Computed values

HSE06 predicts that CsScSe2 in R-3m has a calculated smallest direct gap of 2.944 eV.

PBEsol gives Cd3Hg2Te5 in I-4m2 a calculated smallest direct gap of 0.179 eV.

BLYP gives Ga2Al2AsP3 in P3m1 a calculated smallest direct gap of 1.009 eV.

Experiment gives unstrained ZnS (2H, P63mc) a band gap of 3.91 eV (2 K, gap at Gamma). WC gives wurtzite ZnS in P63mc ([0001], [11-20] shear strain component = +1.5%) a calculated smallest direct gap of 2.342 eV.

As measured, unstrained CuInS2 (I-42d) has a band gap of 1.5 eV (optical absorption and thermoreflectance). HSE06 predicts that chalcopyrite CuInS2 in I-42d (+1% biaxial strain in the (001) plane) has a calculated smallest direct gap of 1.247 eV, an energy relative to the unstrained cell of 0.939 meV/atom and a mean in-plane stress, positive in tension of 0.693 GPa.

HSE06 gives K2LuTlI6 in R3 a calculated smallest direct gap of 4.229 eV.

GFN1-xTB (tight binding) gives ZrMoSe4 in P-6m2 (remark: doubtful: it relaxed to a cell whose proportions differ from the given one's by over 8%) a calculated smallest direct gap of 0.368 eV.

PBEsol predicts that YAgF4 in P4/mmm (fixed LaAgF4 cell) has a calculated smallest direct gap of 2.499 eV.

DD-RSH-CAM predicts that HgGa2S2Se2 in C2 has a calculated smallest direct gap of 2.514 eV.

DSH gives NaYAs2O7 in C2 ([100] axis strained uniaxially by +2%) a calculated smallest direct gap of 8.181 eV.

HSE06 gives Ag2ZnGeS2Te2 in Fmm2 (on the lattice of Ag2ZnSnS2Te2) a calculated smallest direct gap of 0.327 eV.

HSE06 gives Cs2HfCl4Br2 in I4/mmm a calculated smallest direct gap of 4.921 eV.

GW (G₀W₀@PBE) gives KLiSe in P4/nmm a calculated smallest direct gap of 4.285 eV.

PBEsol gives RuAsTe in P21/c ([100], [010] shear strain component = +3.6%) a calculated smallest direct gap of 1.118 eV.

MN15 gives In3GaP2Sb2 in C2 a calculated smallest direct gap of 1.743 eV.

When In0.75Ga0.25P (P63mc) is measured, the band gap is 1.6 eV (nanostructure, 10 K, photoluminescence assigned to band-to-band emission). HISS predicts that In3GaP4 in P-4m2 has a calculated smallest direct gap of 1.923 eV.